{"compound": "NiCo3", "space_group": "Pm-3m, #221", "system": "at p = 8 GPa", "method": "PBEsol", "atomic volume [Å³/atom]": 10.1}
{"compound": "CaBa4O5", "space_group": "I4/m, #87", "method": "PBEsol", "atomic volume [Å³/atom]": 19.2}
{"compound": "ZrCaN2", "space_group": "Imma, #74", "method": "PBEsol", "atomic volume [Å³/atom]": 12.8}
{"compound": "SiCl3", "space_group": "R-3, #148", "system": "at p = 1 GPa", "method": "LDA", "atomic volume [Å³/atom]": 23.9}
{"compound": "monoclinic niobium ditelluride", "system": "+2.25% uniaxial strain parallel to [010]", "method": "SevenNet-l3i5 (machine-learned potential)", "atomic volume [Å³/atom]": 28.8, "observed": "unstrained NbTe2 (C2/m): volume 26.20 Å³/atom (diffraction)"}
{"compound": "Bi4Sb3Se", "space_group": "Pm, #6", "method": "OFR2", "atomic volume [Å³/atom]": 30.7}
{"compound": "C5H11NO5", "space_group": "Cc", "system": "at 6 GPa", "method": "r²SCAN+D3(BJ)", "atomic volume [Å³/atom]": 6.7, "observed": "C5H11NO5 (Cc) at ambient pressure: volume 8.36 Å³/atom (122 K, diffraction)"}
{"compound": "HfSi3C4", "space_group": "Amm2, #38", "system": "Pm ordered phase", "method": "HSE06", "atomic volume [Å³/atom]": 11.6}
{"compound": "Ti4NiAg", "space_group": "P4/mmm", "system": "+2% biaxial strain in the (110) plane", "method": "EAM (force field)", "atomic volume [Å³/atom]": 16.9}
{"compound": "NiCo3Ru3", "space_group": "I4mm, #107", "system": "-4.5% (001) biaxial strain", "method": "r2SCAN", "remark": "doubtful", "atomic volume [Å³/atom]": 11.8}
{"compound": "PtB", "space_group": "I41/amd", "method": "HISS", "atomic volume [Å³/atom]": 10.6, "observed": "PtB (P63/mmc): volume 9.91 Å³/atom (diffraction)"}
{"compound": "RbMnS2", "space_group": "I-4m2", "method": "SCAN", "remark": "not the ground state", "atomic volume [Å³/atom]": 24.5}
{"compound": "La3AsS3", "space_group": "P21/m", "system": "-0.8% uniaxial strain along [001]", "method": "HSE06", "atomic volume [Å³/atom]": 28.9}
{"compound": "Pd2Si (palladium silicide)", "space_group": "P-62m, #189", "method": "PET-OMAD-S (machine-learned potential)", "atomic volume [Å³/atom]": 13.9, "observed": "volume 13.94 Å³/atom (diffraction)"}
{"compound": "Co14PtFe", "space_group": "Amm2, #38", "method": "PET-OMat-S (machine-learned potential)", "atomic volume [Å³/atom]": 11.3}
{"compound": "AgNaI6", "space_group": "P-1, #2", "system": "+1.5% (001) biaxial strain", "method": "AM05", "remark": "doubtful: it relaxed to a cell whose proportions differ from the given one's by over 8%", "atomic volume [Å³/atom]": 40.9}
{"compound": "Fe6Co", "space_group": "R-3m, #166", "method": "MACE-MPA-0 (machine-learned potential)", "atomic volume [Å³/atom]": 11.8}
{"compound": "MgGa2O4", "space_group": "R3m", "method": "r2SCAN", "atomic volume [Å³/atom]": 10.3}
{"compound": "NiPdPtFe", "space_group": "P2/m, #10", "method": "PBEsol", "atomic volume [Å³/atom]": 13.1}
{"compound": "PdSc2Sb3", "space_group": "P-4m2, #115", "system": "+1.5% (001) biaxial strain", "method": "SCAN+rVV10", "atomic volume [Å³/atom]": 22.6}
{"compound": "TaZrHfO6", "space_group": "I4mm, #107", "method": "r2SCAN", "atomic volume [Å³/atom]": 10.6}
{"compound": "Nb", "space_group": "Cccm", "method": "OFR2", "atomic volume [Å³/atom]": 18.1, "observed": "Nb (Im-3m): volume 17.98 Å³/atom (diffraction)"}
{"compound": "ZnLiSrAs2", "space_group": "I-4m2, #119", "method": "r2SCAN", "atomic volume [Å³/atom]": 20.8}
{"compound": "MnCr2ZrO8", "space_group": "Cm, #8", "method": "r2SCAN", "atomic volume [Å³/atom]": 11.8}
{"compound": "AsCl3", "space_group": "R-3", "system": "at 8 GPa", "method": "HSE06+D3", "atomic volume [Å³/atom]": 21.3}
{"compound": "MgAu2F12", "space_group": "P-4m2", "system": "at 1 GPa", "method": "PET-OMat-S+D3(BJ) (machine-learned potential)", "atomic volume [Å³/atom]": 15.0}
{"compound": "HfTi3S8", "space_group": "C2/m", "method": "r2SCAN", "atomic volume [Å³/atom]": 19.8}
{"compound": "MnTe", "space_group": "P63/mmc", "method": "SevenNet-l3i5 (machine-learned potential)", "remark": "not the ground state", "atomic volume [Å³/atom]": 22.8, "observed": "MnTe (Fm-3m): volume 26.73 Å³/atom (diffraction)"}
{"compound": "InSiS3", "space_group": "P-31m, #162", "method": "rev-vdW-DF2", "atomic volume [Å³/atom]": 22.0}
{"compound": "C6H14N4O4S2", "space_group": "P-1, #2", "system": "at p = 0.5 GPa", "method": "HSE06+D3", "atomic volume [Å³/atom]": 9.8, "observed": "C6H14N4O4S2 (P-1) at ambient pressure: volume 10.37 Å³/atom (100 K, diffraction)"}
{"compound": "NbMoCo", "space_group": "Cm", "system": "at 7.5 GPa", "method": "r²SCAN+rVV10", "atomic volume [Å³/atom]": 14.1}
{"compound": "Ce2O2Cl5", "space_group": "Cmmm, #65", "method": "MS0", "atomic volume [Å³/atom]": 27.0}